TiGeTe<sub>4</sub> in Cmc2<sub>1</sub>, sheet, 2 layers by HSE06+D3(BJ) → ionization energy 4.90 eV
TaPd2 in Immm, Fe substituting for Pd, 1 in 18 by r²SCAN → near-Fermi-level density of states (DOS, window half-width ≈ 0.4 eV) 0.600 states/eV per atom, near-E<sub>F</sub> spin polarization -8.73 %, net spin magnetization integrated over the cell 2.583 μ_B, highest spin magnetic moment among all atomic sites 2.892 μ_B
Zr<sub>3</sub>Ti<sub>3</sub>Ge<sub>2</sub>Si in P31m, Bi<sub>Ge</sub>, 1 in 12 by r²SCAN → substitution energy 1.22 eV
BeHg3Te4 in I-42m, (100) surface, 6.3 Å film by PET-OMAD-S (machine-learned potential) → E<sub>surf</sub> 0.43 J/m2
CoPtPdNi in I-4m2 by PET-OMat-S (machine-learned potential) → bulk modulus B 173 GPa
Ba<sub>2</sub>Cu<sub>4</sub>GeSb<sub>3</sub> in P-4m2, V<sub>Cu</sub><sup>0</sup> (site 1 of 3), 30-atom cell by r²SCAN → near-Fermi-level density of states (DOS, window half-width ≈ 0.4 eV) 0.382 states/eV per atom
Zn3V2O8 in Cmce by DSH → calculated largest eigenvalue gap in the neighborhood of the Fermi level 5.654 eV, calculated energy of the lowest unoccupied state relative to the highest occupied state 5.654 eV [experiment: band gap = 2.96 eV (powder, UV-vis absorption edge with integrating sphere)]
CrTiCN in P-1 by PBEsol+DMFT → largest long-lived d-shell local moment in the paramagnetic state 1.822 μ_B, maximum equal-time d-shell moment 2.463 μ_B
Pt<sub>7</sub>Al in Fm-3m, V<sub>Pt</sub><sup>0</sup> (next to 12 Pt), 32-atom cell by PBEsol+SOC → near-Fermi-level density of states (DOS, window half-width ≈ 0.4 eV) 0.964 states/eV per atom
PbSbO2I, (110) film, about 11 Å thick (on the ordered crystal's own axes) by LDA → ionization energy 6.08 eV
Co<sub>6</sub>Hf<sub>2</sub>ZrSi<sub>6</sub> in Fmmm, Bi<sub>Si</sub> (site 2 of 2), 1 in 18 by r2SCAN+rVV10 → substitution energy 4.25 eV
LaRhSb<sub>2</sub> in P4/nmm by MACE-MPA-0 (machine-learned potential) (remark: without LO-TO splitting) → highest-frequency Γ mode without LO–TO splitting 165 cm-1
ordered W<sub>0.5</sub>Mo<sub>0.5</sub>SSe in Pmm2, I<sub>S</sub> (next to 1 Mo and 2 W), 1 in 8 by r2SCAN+rVV10 → cell parameter a 3.260 angstrom, b lattice parameter 13.06 angstrom, lattice parameter c 5.645 angstrom, average distance from the impurity site to the 3 nearest atoms 2.815 angstrom, per-atom volume change ΔV/V<sub>0</sub> 3.570 %
La5Ga2 in C2/c, Si substituting for Ga, 1 in 8 by r²SCAN (remark: doubtful: the cells may differ in a second way, such as a distortion that only some of them made, so their differences needn't come from the stated change) → cell parameter a 10.52 angstrom, b lattice parameter 15.44 angstrom, lattice parameter c 6.780 angstrom
Fr<sub>3</sub>K<sub>2</sub>AgSbP in R3m by r²SCAN → effective mass of electrons 0.18 m0
ordered Al<sub>0.75</sub>In<sub>0.25</sub>As<sub>0.25</sub>Sb<sub>0.75</sub> in Cm by GGA-PBEsol (remark: doubtful) → average ε<sub>∞</sub> 12.91, directionally averaged long-wavelength refractive index 3.593
ordered Sn<sub>0.125</sub>Ge<sub>0.4375</sub>Si<sub>0.4375</sub> in Pm, Sb<sub>Sn</sub> (next to 3 Ge and 1 Si), 1 in 4 by r2SCAN+rVV10 (remark: doubtful: it includes the strain energy of another functional's geometry) → substitution energy 0.52 eV
PtAs in P63/mmc by GGA-PBEsol → V/N 17.6 Å³ per atom
CuAuAgIn<sub>2</sub> in P3m1 by GGA-PBEsol → calculated bandgap energy 0.00 eV
Nb<sub>5</sub>Si<sub>3</sub> in Fmmm by LDA → near-Fermi-level density of states (DOS, window half-width ≈ 0.4 eV) 0.428 states/eV per atom
ordered MoS<sub>1.2</sub>Se<sub>0.8</sub> in Cm, S<sub>Mo</sub><sup>0</sup> (next to 5 S and 1 Se), 30-atom cell, from the pure elements by SevenNet-0+D3(BJ) (machine-learned potential) → formation energy E<sub>f</sub> 4.52 eV
Rh2Au3Zn4 in P-3m1, (10-10) surface, 11.1 Å film by r2SCAN+D3(BJ)+SOC → WF 4.70 eV
LiSr<sub>2</sub>AgO<sub>4</sub> in P4/mmm, V<sub>Ag</sub><sup>0</sup>, 32-atom cell, from the pure elements by LDA (remark: doubtful: it includes the strain energy of another functional's geometry) → formation energy E<sub>f</sub> 4.54 eV
La3Ir in Pnma by mBEEF (remark: doubtful: it includes the strain energy of another functional's geometry) → ΔH<sub>f</sub> -0.53 eV atom⁻¹
ordered NaTaSe<sub>0.5</sub>S<sub>1.5</sub> in P3m1, (11-20) facet, 8.5 Å film by PET-OMAD-S (machine-learned potential) → E<sub>surf</sub> 1.16 J/m2
TlMnVCl<sub>6</sub> in P312, (11-20) facet, 9.5 Å film by r²SCAN (remark: doubtful: the reference from which the result counts may be unsound) → E<sub>surf</sub> 0.16 J/m2
HfFeCoGa in F-43m, Ge<sub>Ga</sub>, 1 in 8 by r²SCAN → cell parameter a 5.956 angstrom, average distance from the impurity site to the 8 nearest atoms 2.565 angstrom, per-atom volume change ΔV/V<sub>0</sub> -0.114 %
ordered Mg<sub>0.25</sub>Zn<sub>0.75</sub>Pd in P4/mmm, Pd<sub>Zn</sub><sup>0</sup> (site 2 of 3), 32-atom cell, from the pure elements by SevenNet-l3i5 (machine-learned potential) → formation energy E<sub>f</sub> 0.21 eV
ordered InAs<sub>0.5</sub>Sb<sub>0.5</sub> in P1, V<sub>Sb</sub><sup>0</sup> (site 1 of 2), 32-atom cell, from the pure elements by r²SCAN → formation energy E<sub>f</sub> 2.56 eV
Sc<sub>6</sub>Si<sub>2</sub>C in Fm-3m, W<sub>Sc</sub>, 1 in 24 by PET-OMAD-S (machine-learned potential) → substitution energy 1.44 eV
Sc4SiTe3 in P2/c by HSE06 → near-Fermi-level density of states (DOS, window half-width ≈ 0.4 eV) 0.355 states/eV per atom
TiPt<sub>3</sub>S<sub>3</sub>Te<sub>5</sub> in Cm by r2SCAN+D3(BJ) → ΔH<sub>f</sub> -0.57 eV atom⁻¹